Calculated properties

| formula | symmetry | system | method | remark | result | observed |
|---|---|---|---|---|---|---|
| Zn-Co-In compound ZnCo2In | No. 123 | - | hybrid DFT (HSE06) | without LO-TO splitting | highest zone-center phonon 279 cm⁻¹ | - |
| BBr3 | No. 176 | under 2 GPa | HSE06+D3 | - | lattice constant a 6.218 Å; lattice constant c 6.511 Å; density 3.816 g/cm³; mean distance to the nearest neighbour 1.886 Å; shortest distance from B to its first shell of neighbours 1.886 Å; longest distance from B to its first shell of neighbours 1.886 Å | BBr3 (BCl3 type, P63/m) at ambient pressure: a = 6.406, c = 6.864 Å (90 K); BBr3 (hexagonal, P63/m) at ambient pressure: density = 3.41 g/cm³ (calculated from crystal structure) |
| sodium lithium zirconium selenide NaLiZrSe3 | No. 12 | +1.6% (001) biaxial strain | DFT-PBEsol | without LO-TO splitting | highest zone-center phonon 273 cm⁻¹ | - |
| RbKAgRhH6 | No. 156 | - | HISS+SOC | - | calculated smallest direct gap 3.669 eV | - |
| 1T-MnSe2 | - | - | DFT (r2SCAN) | - | magnetic moment 1.01 μB per atom | MnSe2 (P-3m1): saturation moment per atom = 1.3 μB (monolayer, film, approximate, MBE-grown on GaSe-seeded GaAs) |
| WZ InAs | - | uniaxial strain ε = +1.6% along [0001] | vdW-DF2 | without LO-TO splitting | highest zone-center phonon 183 cm⁻¹ | InAs (P63mc): highest zone-centre phonon = 217.2 cm⁻¹ (nanostructure, 78 K, Raman scattering) |
| Ba-Ga-Al compound Ba2GaAl | No. 160 | - | TM | - | volume 38.7 Å³ per atom | - |
| cesium potassium platinum selenide CsKPt3Se4 | No. 42 | - | BEEF-vdW | doubtful | electron effective mass 0.78 electron masses | - |
| HgPSeS2 | No. 12 | - | PET-OMAD-S+D3(BJ) (machine-learned potential) | - | volume 21.7 Å³ per atom | - |
| Mn-Co compound MnCo5 | No. 189 | - | hybrid DFT (HSE06) | doubtful: it relaxed to a cell whose proportions differ from the given one's by over 8% | density of states within about 0.2 eV of the Fermi level 0.295 states/eV per atom; spin polarisation near the Fermi level -24.01 %; largest spin moment on one atom 4.031 μB | - |
| MoGeSi | No. 22 | - | hybrid DFT (HSE06) | - | density of states within about 0.2 eV of the Fermi level 0.119 states/eV per atom | - |
| Ti-Ni-Ga compound Ti3Ni2Ga | No. 123 | - | BEEF-vdW | - | density of states within about 0.2 eV of the Fermi level 1.154 states/eV per atom | - |
| gallium sulfide Ga2S5 | No. 87 | - | rSCAN | doubtful | hole mass (harmonic mean over directions) 0.849 m_e | - |
| Nb-W compound NbW | No. 227 | uniaxial ε_[001] = -3%, ε_⊥ = 0 | DFT (r2SCAN) | - | lowest optical phonon at the zone centre (negative if imaginary) 177.2 cm⁻¹ | - |
| Eu2O2Se | No. 164 | uniaxial strain ε = -2% along [11-20] | PBEsol+SOC | - | magnetic moment 2.39 μB per atom | - |
| Sn5S2Se3 | I4/mmm | on the lattice of Pb5S2Se3 | CAM-B3LYP+SOC | - | calculated band gap 2.45 eV | - |
| KAlSbH | No. 160 | - | DFT-PBEsol | - | static dielectric constant 10.2 | - |
| Pt-Ag compound Pt4Ag | No. 166 | - | DFT-PBEsol | - | density 19.32 g/cm³; mean distance to the nearest neighbour 2.756 Å; lattice constant a 2.756 Å; lattice constant c 34.81 Å; mean distance from the Pt site to its 12 nearest neighbours 2.781 Å | - |
| Ba2Zn2BiSbF2 | No. 99 | - | PET-MAD-S 1.6 (machine-learned potential) | - | formation energy -1.99 eV per atom | - |
| Li2Be2PBi | No. 99 | - | DFT-PBEsol | without LO-TO splitting | highest zone-center phonon 523 cm⁻¹ | - |
| FrNa2AsS4 | I-42m | - | DFT (r2SCAN) | - | lowest optical phonon at the zone centre (negative if imaginary) 41.84 cm⁻¹; mean electronic relative permittivity 3.566; long-wavelength refractive index (mean over directions) 1.888; birefringence (extraordinary less ordinary index) 0.020 | - |
| chromium nitride Cr3N2 | No. 166 | uniaxial strain ε = -1.6% along [1-100] | DFT-PBEsol | - | density of states within about 0.2 eV of the Fermi level 0.728 states/eV per atom; energy relative to the unstrained cell 3.498 meV/atom; uniaxial stress, positive in tension -8.523 GPa | - |
| Pb2GeSi5 | P3m1 | - | DFT-PBEsol | without LO-TO splitting | highest zone-center phonon 437 cm⁻¹ | - |
| beryllium cadmium telluride Be5CdTe6 | No. 157 | - | TPSS | doubtful: it includes the strain energy of another functional's geometry | formation energy -0.35 eV per atom | - |
| CsYIn2I4Br2 | No. 1 | uniaxial strain ε = -1% along [001] | DFT-PBEsol | - | lowest optical phonon at the zone centre (negative if imaginary) 24.59 cm⁻¹; mean electronic relative permittivity 4.466; long-wavelength refractive index (mean over directions) 2.113 | - |
| rubidium gold bromide Rb2AuBr | No. 160 | - | PBEsol+D3(BJ)+SOC | - | calculated band gap 2.54 eV | - |
| RbSrH2F | No. 123 | same cell size and shape as RbCaH2F | DFT-PBEsol | without LO-TO splitting | highest zone-center phonon 1415 cm⁻¹ | - |
| Mo-Rh compound MoRh | No. 166 | - | optPBE-vdW | - | density of states within about 0.2 eV of the Fermi level 0.975 states/eV per atom; mean Fermi velocity 5.747 10⁵ m/s; energy relative to the Pmma structure 162.9 meV/atom | - |
| CoPdP | P4/nmm | - | DFT (r2SCAN) | - | lattice constant a 3.583 Å; lattice constant c 5.802 Å; density 8.754 g/cm³; mean distance to the nearest neighbour 2.238 Å | - |
| Ge3C | No. 164 | same cell size and shape as Si3C | TM | - | density of states within about 0.2 eV of the Fermi level 0.223 states/eV per atom | - |
| CdZn3S3Se | R3m | +3% shear strain between [0001] and [11-20] | Stillinger-Weber (force field) | - | lowest optical phonon at the zone centre (negative if imaginary) 58.43 cm⁻¹ | - |
| Sc4As3S | Cmmm | +2% biaxial strain in the (001) plane | hybrid DFT (HSE06) | without LO-TO splitting | highest zone-center phonon 283 cm⁻¹ | - |